According to DFT (r2SCAN), monoclinic FeRh3Sb8 in P2/m has a magnetic moment of 0.00 μB per atom.

At the DFT (r2SCAN) level, triclinic Pb3TiO5 in P1 shows a magnetic moment of 0.00 μB per atom.

According to DFT (r2SCAN), monoclinic VSe2I2 in C2/m has a magnetic moment of 0.00 μB per atom.

According to r2SCANh, tetragonal Ga16Ge7CS8 in I-4 has a magnetic moment of 0.00 μB per atom.

At the DFT (r2SCAN) level, cubic V6AuAl in Pm-3 shows a magnetic moment of 0.00 μB per atom.

According to DFT (r2SCAN), double perovskite Ca2NiOsO6 has a magnetic moment of 0.00 μB per atom. In experiments on it, the saturation moment per atom is 0.048 μB (powder, 5 K, SQUID hysteresis loop to 5 T).

According to r2SCAN+rVV10, MgHgCd2Te4 in I-4 has a magnetic moment of 0.00 μB per atom.

At the DFT (r2SCAN) level, rhombohedral Pt7RuN16 in R-3 shows a magnetic moment of 0.00 μB per atom.

At the r2SCAN+rVV10 level, LaGaOS2 in Pbcm shows a magnetic moment of 0.00 μB per atom.

According to r2SCAN+rVV10, Ti4VSi3 in I4/mcm has a magnetic moment of 0.00 μB per atom.

According to DFT (r2SCAN), monoclinic Cs2Ti4O9 in C2/m has a magnetic moment of 0.00 μB per atom.

According to r2SCAN+rVV10, monoclinic RbTlZrSe3 in P2_1/m has a magnetic moment of 0.00 μB per atom.

At the DFT (r2SCAN) level, tetragonal Ni2MnGa in I4/mmm shows a magnetic moment of 1.18 μB per atom. Experiment gives Ni2MnGa (phase not stated) a saturation moment per atom of 1.04 μB (ground-state moment).

According to DFT (r2SCAN), monoclinic ZrTa5C6 in C2/m has a magnetic moment of 0.00 μB per atom.

At the DFT (r2SCAN) level, HgCd4S5 in R3m shows a magnetic moment of 0.00 μB per atom.

According to hybrid DFT (HSE06), Ca3GeSi2O9 in P-1 has a magnetic moment of 0.00 μB per atom.

At the r2SCAN+rVV10 level, orthorhombic Cu2SiTe2Se in Cmc2_1 shows a magnetic moment of 0.00 μB per atom.

According to r2SCAN+U, monoclinic Sr7Cu16TiO24 in C2 (remark: the magnetic order is undecided) has a magnetic moment of 0.04 μB per atom.

At the DFT (r2SCAN) level, rhombohedral Ag2Br3 in R-3c (remark: the magnetic order is undecided) shows a magnetic moment of 0.17 μB per atom.

According to hybrid DFT (HSE06), hexagonal Na3Sr3GaSb4 in P6_3mc has a magnetic moment of 0.00 μB per atom.

According to DFT (r2SCAN), monoclinic Ba6IrO2 in C2/c has a magnetic moment of 0.07 μB per atom.

At the r2SCAN+rVV10 level, tetragonal Ga2GeSe in I-42d shows a magnetic moment of 0.00 μB per atom.

At the DFT (r2SCAN) level, cubic ScTe in Fm-3m shows a magnetic moment of 0.00 μB per atom.

According to r2SCAN+rVV10, monoclinic Ag2TeO3 in P2_1/c has a magnetic moment of 0.00 μB per atom.